1. CaLa2Zr (P-3m1): optB88-vdW mean atomic volume 34.3 Å3/atom
2. TiSi (titanium silicide) (Cmmm), biaxially strained by -0.8% in the (010) plane: PBE mean atomic volume 14.5 Å3/atom
3. SiO2 (Ama2): PBEsol mean atomic volume 15.5 Å3/atom; vs experiment: SiO2 (P3221): volume = 12.55 Å³/atom (diffraction)
4. CsMnBO3 (P213): PBE+U mean atomic volume 16.7 Å3/atom
5. Sn2SiGe3 (P3m1), biaxially strained by -0.75% in the (0001) plane: PBEsol mean atomic volume 25.7 Å3/atom
6. Mg3SnSe2Te2 (Pmmm): r2SCAN mean atomic volume 25.3 Å3/atom
7. TiSi2O6 (C2), +1.5% biaxial strain in the (001) plane: rigid-ion Morse (force field) mean atomic volume 14.8 Å3/atom
8. MgCdGa2Al2O8 (Imm2): CHGNet 0.3.0 (machine-learned potential) mean atomic volume 10.9 Å3/atom
9. In3GaAl2Sb6 (indium gallium aluminum antimonide) (Cm), uniaxial [100] strain of -2.4%: SevenNet-l3i5+D3(BJ) (machine-learned potential) mean atomic volume 31.5 Å3/atom
10. Pb3GeTeSe3 (Cm): PBE mean atomic volume 30.9 Å3/atom
11. PdPtSi2 (P21/m): PBEsol mean atomic volume 14.7 Å3/atom
12. Li2H2OTe (Pm): PBEsol mean atomic volume 13.0 Å3/atom
13. Se (P3121), 4 GPa: CHGNet 0.3.0 (machine-learned potential) mean atomic volume 24.6 Å3/atom; vs experiment: Se (P21/c) at ambient pressure: volume = 29.25 Å³/atom (150 K, diffraction)
14. Ba3Hf2SnO9 (Cmmm), at 10 GPa: r2SCAN mean atomic volume 13.6 Å3/atom
15. HfPtSe4 (hafnium platinum selenide) (P2/m), 8 GPa: PET-OMAD-S+D3(BJ) (machine-learned potential) mean atomic volume 18.4 Å3/atom
16. In2AlP2As (P3m1): PBE+D4 mean atomic volume 24.7 Å3/atom
17. CuAu-I ordered InGaAs2 (P-4m2), -1.5% uniaxial strain along [110]: PBE mean atomic volume 26.5 Å3/atom
18. LaRu3Si2 (lanthanum ruthenium silicide) (P6/mmm): PBEsol mean atomic volume 16.3 Å3/atom; vs experiment: LaRu3Si2 (P63/m): volume = 16.55 Å³/atom (diffraction)
19. Sr2Cr2O5 (strontium chromium oxide) (Pbam): PBE+U mean atomic volume 13.3 Å3/atom
20. monoclinic BaBiO3 (C2/m), biaxially strained by +3% in the (100) plane: PET-OMAD-S (machine-learned potential) mean atomic volume 17.1 Å3/atom; vs experiment: unstrained BaBiO3 (C2/m): volume = 16.42 Å³/atom (diffraction)
21. Ga4N3As (Pmm2): PBE mean atomic volume 14.2 Å3/atom
22. rhombohedral CdTiO3: SevenNet-0 (machine-learned potential) mean atomic volume 12.3 Å3/atom; vs experiment: volume = 11.85 Å³/atom (diffraction)
23. ideal β-cristobalite GeO2 (Fd-3m): rigid-ion Morse (force field) mean atomic volume 20.8 Å3/atom; vs experiment: GeO2 (P42/mnm): volume = 9.23 Å³/atom (diffraction)
24. intermetallic MoMnAl (I4mm): LAK mean atomic volume 13.8 Å3/atom